{"formula": "K3Nb2BiO9", "sg": "#164", "case": "point defect S_O (next to 2 Nb), on 1 of 18 sublattice sites", "xc": "HSE06 hybrid DFT", "remark": "doubtful", "calculated max. energy gap near EF [eV]": 0.825}
{"formula": "In4Ga3BP8", "sg": "#3", "xc": "DD-r²SCANH", "calculated max. energy gap near EF [eV]": 1.611, "calculated occupied-unoccupied gap [eV]": 1.611}
{"formula": "chalcopyrite AgGaTe2", "xc": "PBEsol+D3(BJ)", "calculated max. energy gap near EF [eV]": 0.253, "calculated occupied-unoccupied gap [eV]": 0.253, "measured": "band gap 1.35 eV (chalcopyrite)"}
{"formula": "Ga2AlAs3", "sg": "#157", "case": "point defect Si_Ga (site 1 of 2), on 1 of 12 sublattice sites", "xc": "PBEsol+D3(BJ)", "calculated max. energy gap near EF [eV]": 0.478, "calculated occupied-unoccupied gap [eV]": 0.000}
{"formula": "MgGeP2", "sg": "P-4m2", "case": "neutral P vacancy, 32-atom cell", "xc": "HSE06 hybrid DFT", "calculated max. energy gap near EF [eV]": 0.370, "calculated occupied-unoccupied gap [eV]": 0.000, "measured": "undoped MgGeP2 (sphalerite, F-43m): band gap 2.0 eV"}
{"formula": "2H-SiC", "sg": "P63mc", "xc": "GW (G₀W₀@HSE06)", "calculated max. energy gap near EF [eV]": 3.395, "calculated occupied-unoccupied gap [eV]": 3.395, "measured": "band gap 3.2 eV (2H)"}
{"formula": "AcIrH6", "sg": "#166", "xc": "PBEsol+SOC", "calculated max. energy gap near EF [eV]": 2.612, "calculated occupied-unoccupied gap [eV]": 2.612}
{"formula": "Cs4RuO4", "sg": "#87", "case": "point defect S_O, on 1 of 16 sublattice sites", "xc": "HSE06 hybrid DFT", "remark": "not the ground state", "calculated max. energy gap near EF [eV]": 1.940, "calculated occupied-unoccupied gap [eV]": 1.940, "total magnetic moment per cell [μB]": 8, "maximum site-projected spin moment [μB]": 1.190}
{"formula": "chalcopyrite CdSnAs2", "xc": "HSE06 hybrid DFT", "calculated max. energy gap near EF [eV]": 0.233, "calculated occupied-unoccupied gap [eV]": 0.233, "measured": "band gap 0.26 eV"}
{"formula": "SiS2", "sg": "#14", "case": "point defect Te_S (site 2 of 2), on 1 of 24 sublattice sites", "xc": "RS-DDH", "calculated max. energy gap near EF [eV]": 3.967, "calculated occupied-unoccupied gap [eV]": 3.967}
{"formula": "Cd6SSe2Te3", "sg": "#115", "case": "point defect V_Cd^0 (site 1 of 3), 24-atom simulation cell", "xc": "HSE06 hybrid DFT", "remark": "doubtful: the cell, or its vacuum, may be too small for this result", "calculated max. energy gap near EF [eV]": 1.642, "calculated occupied-unoccupied gap [eV]": 1.642}
{"formula": "SrYAgSe3", "sg": "C2/m", "xc": "rMS-RPBEl", "calculated max. energy gap near EF [eV]": 0.984, "calculated occupied-unoccupied gap [eV]": 0.984}
{"formula": "Ba2SrB2O6", "sg": "#12", "xc": "HSE06 hybrid DFT", "calculated max. energy gap near EF [eV]": 5.328, "calculated occupied-unoccupied gap [eV]": 5.328}
{"formula": "LiScPtGe", "sg": "#216", "case": "point defect Ga_Ge, on 1 of 8 sublattice sites", "xc": "HSE06 hybrid DFT", "calculated max. energy gap near EF [eV]": 1.346, "calculated occupied-unoccupied gap [eV]": 0.000}
{"formula": "NaTl3Cu4Te2O12", "sg": "#12", "case": "point defect Pb_Tl (site 2 of 2), on 1 of 6 sublattice sites", "xc": "HSE06 hybrid DFT", "remark": "not the ground state", "calculated max. energy gap near EF [eV]": 2.522, "calculated occupied-unoccupied gap [eV]": 0.000, "total magnetic moment per cell [μB]": 7, "maximum site-projected spin moment [μB]": 0.699}
{"formula": "In2Si2O7", "sg": "#12", "case": "point defect Ge_In, on 1 of 6 sublattice sites", "xc": "HSE06 hybrid DFT", "calculated max. energy gap near EF [eV]": 2.644, "calculated occupied-unoccupied gap [eV]": 1.092, "total magnetic moment per cell [μB]": 1, "maximum site-projected spin moment [μB]": 0.280}
{"formula": "ScAgTe2", "sg": "#160", "case": "point defect V_Te^0 (4-fold site), 28-atom simulation cell", "xc": "evGW@r²SCAN", "calculated max. energy gap near EF [eV]": 1.703, "calculated occupied-unoccupied gap [eV]": 1.703}
{"formula": "Al4CO4", "sg": "#36", "case": "point defect Ta_Al (site 3 of 3), on 1 of 16 sublattice sites", "xc": "HSE06 hybrid DFT", "calculated max. energy gap near EF [eV]": 3.192, "calculated occupied-unoccupied gap [eV]": 1.595}
{"formula": "Cd2Zn4STe5", "sg": "#1", "xc": "GW (G₀W₀@r²SCAN)", "calculated max. energy gap near EF [eV]": 1.927, "calculated occupied-unoccupied gap [eV]": 1.927}
{"formula": "Sn2NiF6", "case": "Ga substituting for Ni in a sheet, 1 in 4", "xc": "HSE06 hybrid DFT", "calculated max. energy gap near EF [eV]": 3.523, "calculated occupied-unoccupied gap [eV]": 0.067, "total magnetic moment per cell [μB]": 5, "maximum site-projected spin moment [μB]": 1.562}
{"formula": "Cd3Hg2ZnS6", "sg": "#156", "case": "point defect V_Cd^0 (site 2 of 3), 48-atom simulation cell", "xc": "r²SCAN+D3(BJ)", "calculated max. energy gap near EF [eV]": 0.905, "calculated occupied-unoccupied gap [eV]": 0.000}
{"formula": "Hg3ZnS2Se2", "sg": "#35", "case": "point defect Au_Zn, on 1 of 4 sublattice sites", "xc": "HSE06 hybrid DFT", "calculated max. energy gap near EF [eV]": 0.619, "calculated occupied-unoccupied gap [eV]": 0.000}
{"formula": "dreyerite (BiVO4)", "case": "point defect Y_V, on 1 of 6 sublattice sites", "xc": "HSE06 hybrid DFT", "calculated max. energy gap near EF [eV]": 2.492, "calculated occupied-unoccupied gap [eV]": 0.000}
{"formula": "SnTeS4", "sg": "Pmn21", "case": "In substituting for Te, 1 in 4", "xc": "DSH", "remark": "doubtful", "calculated max. energy gap near EF [eV]": 0.721, "total magnetic moment per cell [μB]": 0.500, "maximum site-projected spin moment [μB]": 0.071}